CoCaSi3 (space group I4mm) by r2SCAN → mass per unit volume 3.88 g/cc, decomposition energy (negative if stable) 66 meV per atom, cohesive energy of the solid 4.58 eV atom⁻¹, D(EF) 0.39 per eV per atom
EuSO4 (space group P-3m1) by r2SCAN → mass per unit volume 4.58 g/cc, decomposition energy (negative if stable) 137 meV per atom, cohesive energy of the solid 4.97 eV atom⁻¹ [observed: EuSO4 (BaSO4 type, Pnma): density = 5.38 g/cm³ (X-ray diffraction)]
colquiriite-type VCaLiF6 by r2SCAN (remark: the magnetic order is undecided) → magnetic moment per atom 0.22 μ_B/atom
TlAtF6 (space group P3m1) by G0W0 from r2SCAN (with r2SCAN's spin-orbit coupling added) → computed min. direct gap (G0W0, incl. SOC) 6.14 eV, computed difference between the direct and fundamental band gaps (G0W0+SOC) 0.06 eV
TaAgRb2S4 (space group Fddd) by r2SCAN → E_form -1.23 eV atom⁻¹
Mg5LaP4 (space group P-3m1) by r2SCAN → bulk modulus B 69 GPa
γ-FeO(OH) (space group Cmc21) by DFT (r2SCAN) → starting DFT (r2SCAN) gap for G0W0 1.31 eV
CdLi2GeSe4 (space group I-4) by HSEsol → computed band gap 2.82 eV [observed: CdLi2GeSe4 (orthorhombic): band gap = 2.5 eV]
IrTiLiO4 (space group Imma) by r2SCAN → cell volume per atom 10.6 Å^3/atom
Fe3F8 (space group Cmmm) by r2SCAN+U → mass per unit volume 3.73 g/cc, decomposition energy (negative if stable) 75 meV per atom
NaCl-type YS by r2SCAN → modulus of rigidity 48 GPa, Young's modulus (Y) 125 GPa [observed: shear modulus = 48.88 GPa (NaCl type, polycrystal), Young's modulus = 125.5 GPa (single crystal, isotropic average of ultrasonic single-crystal elastic constants)]
BeCN2 (space group I-4m2) by HSE06+D3 → E_form -0.47 eV atom⁻¹
TcSrBaO4 (space group P4/nmm) by r2SCAN+rVV10 → mass per unit volume 6.29 g/cc, decomposition energy (negative if stable) 3 meV per atom, cohesive energy of the solid 5.83 eV atom⁻¹
WRu3Ga2 (space group C2/m), no spin by r2SCAN → E_form -0.31 eV atom⁻¹
defect chalcopyrite Ga2CdSe4 by DD-RSH-CAM with spin-orbit coupling → computed DD-RSH-CAM direct–fundamental gap difference Eg,dir − Eg 0.00 eV
K2NaAlH6 (space group Fm-3m) by r2SCAN → cell volume per atom 13.0 Å^3/atom